Calculations on ordered In0.5Ga0.5N [P4/mmm, no. 123] (pressure: 5 GPa) with GGA-PBEsol yield a relative change in volume ΔV/V_0 of -2.412 %.
Calculations on GeSiCSn [P3m1, no. 156] with rev-vdW-DF2 yield a lattice parameter a of 3.361 Å, a unit cell dimension c of 15.37 Å, a ρ of 5.111 g/cm^3 and a mean nearest-neighbour (NN) spacing of 2.204 Å.
With WC, we obtain for cubic perovskite lead metastannate [Pm-3m, no. 221] a calculated direct gap E_g,dir of 1.958 eV. As measured, PbSnO3 (Fd-3m) has a band gap of 2.8 eV (powder, UV-vis diffuse reflectance).
Calculations on NiCuAl [F-43m, no. 216] with PET-OMat-S (machine-learned potential) yield an E_f of 0.0 eV/atom.